Simulation summary

Hf2O7Sb2 in Fd-3m / PBEsol / B_0 163 GPa
Co6Ge3Si3Ti in P6mm / PET-OMat-S (machine-learned potential) / B_0 184 GPa
ordered CuSn0.5Ge0.5O3 in R3 / PBEsol / B_0 194 GPa
B1 HfN, at 10 GPa / LDA / B_0 352 GPa; vs expt.: HfN (Fm-3m) at ambient pressure: bulk modulus 260 GPa
C6Si5Sn in Pm / PBEsol / B_0 203 GPa
YTaB4 in Pmmm / PET-OMAD-S (machine-learned potential) / B_0 217 GPa
MgNaP in P4/nmm / PET-MAD-S 1.6 (machine-learned potential) / B_0 42 GPa
Co3Mn in Pm-3m / PET-OMat-S (machine-learned potential) / B_0 109 GPa